Calculated properties

With PBE+D3(BJ), we obtain for a (110) film of GaBi (gallium bismuthide) (about 11 Å thick) a work function of 3.82 eV. Calculations on a neutral Se vacancy (next to 3 Mo) in WMoSe4 in P-6m2 (24-atom cell) with HSE06@PBE yield a computed widest gap near the Fermi level of 0.771 eV and a computed gap between filled and empty levels of 0.771 eV. As measured, Mo0.5W0.5Se2 (monolayer, P63/mmc) has an optical gap of 1.65 eV (monolayer, 12 K, photoluminescence). Calculations on neutral V_Mo (next to 3 Mo, 3 S and 3 Se) in GaMo₄S₄Se₄ in Cm (26-atom cell) with DFT-PBEsol yield a net spin moment of the cell of 0.882 μB and a largest spin moment on one atom of 0.167 μB. Calculations on BaS₃Sr in I4₁md with DFT-PBEsol yield a hole mass (harmonic mean over directions) of 1.004 m_e and an energy of mixing from Ba2S3 and Sr2S3 in the I41md structure of 19.83 meV/atom. With PBE+D3, we obtain for the (010) face of BaSSe in Cc (9.9 Å film) an electron affinity of 3.12 eV. With PET-OMat-S (machine-learned potential), we obtain for CoPtNi in P3m1 a bulk modulus of 208 GPa. With BLYP+D3, we obtain for CsRbMg2Br3I3 in P-6m2 an elastic Debye temperature of 156.9 K. With DFT-PBEsol, we obtain for neutral V_Si (site 2 of 2) in GeO₈Si₃ in C2/m (36-atom cell) (remark: doubtful: the moment doesn't fit the electron count, so bands are partly filled on this k-mesh) a computed widest gap near the Fermi level of 3.795 eV and a computed gap between filled and empty levels of 0.000 eV. With DFT-PBE, we obtain for a sheet of 2H-tantalum disulfide (2 layers) a work function of 6.02 eV. As measured, TaS2 (P63/mmc) has a work function of 5.6 eV. Calculations on orthorhombic perovskite barium hafnium sulfide with DFT-r2SCAN yield a density of 5.577 g/cm³, a mean distance to the nearest neighbour of 2.650 Å, a lattice constant a of 7.046 Å, a lattice constant b of 9.945 Å, a lattice constant c of 7.003 Å and a mean distance from Hf to its 6 nearest neighbours of 2.524 Å. In the lab, it shows a = 7.015, b = 9.93, c = 7.001 Å (powder X-ray diffraction, on the paper's own axes). Calculations on the (100) face of CCsNS in Pnma (4.0 Å film) with DFT-r2SCAN yield a mean distance to the nearest neighbour of 1.769 Å, a distance between the film's outermost nuclei of 3.848 Å and a shortest distance between two atoms of 1.185 Å. With DFT-r2SCAN, we obtain for neutral V_Al (site 5 of 5) in Al₁₀MoNb in P312 (36-atom cell) a mean outward shift of the defect site's first shell of neighbours of -0.007 Å and a largest shift of a host atom of 0.108 Å. With DFT-PBEsol, we obtain for a neutral Zn vacancy in Mg3Zn2O5 in R-3m (40-atom cell) a net spin moment of the cell of 1.948 μB and a largest spin moment on one atom of 0.177 μB. With rev-vdW-DF2, we obtain for a sheet of orthorhombic germanium monosulfide (2 layers) a cleavage energy of 0.54 J/m². With DFT-PBE, we obtain for the (100) surface of HfTiO4 in Pmma (5.9 Å film) a surface energy of 0.80 J/m². With r²SCAN+D3(BJ), we obtain for a sheet of Bi2Te3-type indium(III) telluride (1 layer) a work function of 5.54 eV. With PBE+D3(BJ), we obtain for a sheet of S₂Se₂SnZr in Pm (1 layer) a mean distance to the nearest neighbour of 2.593 Å, a height between the outermost atoms of 3.230 Å, a lattice constant a of 3.689 Å and a lattice constant b of 6.535 Å. With r²SCAN+D3(BJ)-ATM+SOC, we obtain for a sheet of TaSe₂ (tantalum diselenide) in P6₃/mmc (3 layers) (remark: doubtful: it includes the strain energy of another functional's geometry) a cleavage energy of 0.31 J/m². With TPSS, we obtain for neutral Ge_In (site 2 of 3) in GeIn₃SbSe₇ in P3m1 (36-atom cell) a largest spin moment on one atom of 0.136 μB. Calculations on Fe substituting for Ru (site 1 of 7) in Ru11Pt in Pmm2 (4.55% Fe) with DFT-PBE yield a lattice constant a of 2.722 Å, a lattice constant b of 12.93 Å, a lattice constant c of 4.718 Å, a mean distance from the doped site to its 12 nearest neighbours of 2.688 Å and a change in volume per atom of -0.583 %. With PBE+D3(BJ), we obtain for Ba2SrSn3O9 in P-3m1 a computed band gap of 0.30 eV. Calculations on Pb substituting for In (site 1 of 2) in In2Al2AsSb3 in R3m (1 in 8) with vdW-DF-C09 yield a density of states within about 0.4 eV of the Fermi level of 0.112 states/eV per atom. Calculations on a (11-20) film of CCaFKO₃ (about 8 Å thick) with DFT-PBEsol yield a lattice constant a of 4.432 Å, a lattice constant b of 8.777 Å, a mean distance to the nearest neighbour of 1.764 Å and a height between the outermost atoms of 7.188 Å. With WC, we obtain for wurtzite cadmium selenide (remark: doubtful: it includes the strain energy of another functional's geometry) an energy of formation of -0.56 eV per atom. When CdSe (P63mc) is measured, the formation enthalpy is -142.6 kJ/mol (α, 298.15 K, Knudsen/torsion effusion).